Task: estimate the MACE-MPA-0 (machine-learned potential) result for cadmoselite (cadmium(II) selenide) (+1.5% uniaxial strain along [0001]).
Answer: lowest optical phonon frequency at Γ (imaginary shown as negative) 35.57 cm-1

Q: What does r²SCAN give for carborundum (R-3m, #166)?
A: The compression modulus is 204 GPa.
Experimentally, SiC (β (cubic), F-43m) has a bulk modulus of 210 GPa.

Q: What does PBE+D3(BJ) give for ZrTi3N4Cl4 (Cmm2, #35)?
A: The calculated electronic band gap is 0.82 eV.

Q: What does GW (G₀W₀@PBE) give for scandium orthoniobate (P-4m2, #115) (at 6 GPa) (remark: doubtful: the step to a band edge, which was taken from another method's bands, may not hold here)?
A: The calculated electronic band gap is 2.99 eV.
Experiment gives ScNbO4 (monoclinic wolframite-type, P2/c) at ambient pressure a band gap of 4.8 eV (powder, UV-vis diffuse reflectance).

Q: What does GGA-PBEsol give for rock-salt barium monosulfide (+1.5% biaxial strain in the (001) plane)?
A: The calculated electronic band gap is 1.95 eV.
Experiment gives unstrained BaS (Fm-3m) a band gap of 4.0 eV.

Task: estimate the MACE-MPA-0 (machine-learned potential) result for GeSi2O6 (C222, #21) (+3% uniaxial strain along [001], other dimensions held).
Answer: elastic strain energy 6.772 meV per atom and stress along the uniaxial loading direction (positive for tension) 4.800 GPa

Task: estimate the GGA-PBE result for Ti2HfC3 (I4/mmm).
Answer: E_f -0.88 eV/atom

Task: estimate the GGA-PBEsol result for Mg2ZnO3 (I4/mmm) (-0.75% biaxial strain in the (001) plane) (remark: without LO-TO splitting).
Answer: ω_max(Γ) 555 cm-1

Task: estimate the r²SCAN result for Cs2KInI6 (Fm-3m, #225).
Answer: cell volume per atom 48.8 Å3/atom

Q: What does PET-MAD-S 1.6 (machine-learned potential) give for LaAu3SiAl (P2/m, #10)?
A: The cell volume per atom is 19.6 Å3/atom.

Q: What does GGA-PBEsol give for Ti2TaNbAl12 (Pmmm, #47) (-2% uniaxial strain along [100])?
A: The density of states N(E) averaged over approximately EF ± 0.4 eV is 0.298 states/eV per atom, the elastic strain energy is 3.724 meV per atom and the stress along the uniaxial loading direction (positive for tension) is -3.634 GPa.

Q: What does rev-vdW-DF2 give for GeSi4C5 (R3m) (at 1.5 GPa) (remark: doubtful)?
A: The density of states N(E) averaged over approximately EF ± 0.2 eV is 0.175 states/eV per atom.

Task: estimate the rVV10 result for rock-salt niobium(III) nitride (at 8 GPa) (remark: without LO-TO splitting).
Answer: ω_max(Γ) 394 cm-1

Task: estimate the r²SCAN result for a sheet of Bi5SbSeTe8 (-1% biaxial strain in its plane).
Answer: mean nearest-neighbour distance 3.055 Å, distance between the outermost atomic planes 7.600 Å, minimum distance from Bi to its nearest neighbors 3.040 Å and distance from bismuth to the furthest atom in its first coordination sphere 3.252 Å

Q: What does GGA-PBE give for GaAlNP (Pmm2, #25) (+0.5% uniaxial strain along [100])?
A: The distance from nitrogen to the furthest atom in its first coordination sphere is 2.094 Å and the mean transverse strain ε_trans is -0.140 %.

Task: estimate the GGA-PBE result for Ru2Cl3Br3 (Pm) (remark: doubtful).
Answer: density of states N(E) averaged over approximately EF ± 0.4 eV 0.604 states/eV per atom

Task: estimate the GGA-PBEsol result for Ni2AgCu3 (Pm).
Answer: E_f 0.10 eV/atom

Task: estimate the PBE+D3 result for PbBi4Te7 (P-3m1, #164) (remark: doubtful: it includes the strain energy of another functional's geometry).
Answer: E_f -0.26 eV/atom
Experimentally, PbBi4Te7 (P-3m1) has a formation enthalpy of -253 kJ/mol (298 K).

Task: estimate the HSE06@PBE result for Sn2GeSeTe2 (P3m1, #156) (remark: doubtful: the step to a band edge, which was taken from another method's bands, may not hold here).
Answer: calculated electronic band gap 0.38 eV

Q: What does SevenNet-0 (machine-learned potential) give for Ti2V2Mn2FeCo (P4mm, #99) (-1% uniaxial strain along [001])?
A: The cell volume per atom is 12.4 Å3/atom.

Task: estimate the GGA-PBE result for Cs4InVP4 (I222, #23) (remark: doubtful: the gap is so narrow that the bands may be inverted).
Answer: mh* (harmonic average over directions) 0.813 m₀

Task: estimate the r²SCAN result for Ga2Al2PAs3 (P-4m2, #115) (+1% biaxial strain in the (001) plane, other dimensions held).
Answer: static dielectric constant ε0 11.7

Task: estimate the LDA result for a sheet of WMoReS6.
Answer: work function φ 4.47 eV

Q: What does PBE+D3(BJ) give for HfSnSe4 (P2/m, #10)?
A: The average distance from the Hf site to its 6 nearest neighbors is 2.682 Å.